Dy2Al3Si2 (C2/m): calculated and measured properties

### Volume
| source | value | notes |
|---|---|---|
| measured | 18.78 Å³/atom | diffraction |
| measured | 18.85 Å³/atom | diffraction |
| DFT (r2SCAN) | 18.87 Å³/atom | calculated |